Crystal; Symmetry; System; Functional; Result; lab value
Ga3O3N; R-3m; -; DFT-PBEsol; compression modulus 202 GPa; -
Lu3Au3Bi4; I-43d; (332) surface; DFT (r2SCAN); γ_surf 0.75 J/m²; -
spinel ZnGa2O4; -; -; hybrid DFT (HSE06); "HSE06 birefringence at 193 nm 0.000; HSE06 refractive index at 193 nm 2.07"; -
beta-Cu2V2O7; C2/c; -; r²SCAN, quasi-harmonic to first order; "mean linear thermal expansion coefficient at 300 K from r2SCAN 2.9 10⁻⁶/K; average linear thermal expansion coefficient from 300 to 1000 K calculated with r2SCAN 3.9 10⁻⁶/K; r2SCAN Grüneisen parameter γ at 300 K 0.25; αV BT (300 K, r²SCAN) 0.58 MPa/K"; linear thermal expansion coefficient -3.7 10⁻⁶/K (295 to 723 K, high-temperature X-ray diffraction)